First-principles data

[DFT (PBEsol)] zirconium aluminum silicide (ZrAl2Si) [I4/mmm]: mean ρ0 × λ over crystal directions = 12.55 10⁻¹⁶ Ω m², ρλ perpendicular to the c-axis = 13.92 10⁻¹⁶ Ω m², ρ × λ parallel to the c axis = 10.48 10⁻¹⁶ Ω m², Poisson's ratio from the Hill-averaged bulk and shear moduli = 0.221, longitudinal sound velocity vl (polycrystalline) = 7.197 km s⁻¹, speed of sound (shear waves, polycrystal) = 4.307 km s⁻¹
[DSH] barium calcium bismuth bromide (BaCaBiBr) [R-3m]: calculated lowest direct band-gap energy E_dir = 2.821 eV
[HSE06 hybrid DFT] CdZn3Te3S [Amm2] (remark: doubtful: it includes the strain energy of another functional's geometry): enthalpy of mixing ΔH_mix from the Amm2 end members CdZn3S4 and CdZn3Te4 = 17.83 meV/atom
[BEEF-vdW] Y2TeSe [R3m], [11-20] axis strained uniaxially by +0.75% (remark: doubtful): mean Fermi speed = 2.741 10⁵ m/s
[HSE06 hybrid DFT] L1₂-ordered Pt3Ag, [001] axis strained uniaxially by +1.6%: calculated bandgap = 0.00 eV
[HISS] intermetallic BaSrGa2Sn2 [P4mm], same cell size and shape as BaSrGa2Al2: calculated bandgap = 0.00 eV
[DSH] barium indium oxide (BaIn2O4) [Fd-3m], under 4.5 GPa: calculated bandgap = 4.47 eV [observed: BaIn2O4 (monoclinic, P21/c) at ambient pressure: band gap 2.8 eV (powder, diffuse reflectance)]
[DFT (PBEsol)] B2 CoAl [Pm-3m] (remark: without LO-TO splitting): highest-frequency Γ mode without LO–TO splitting = 340 cm-1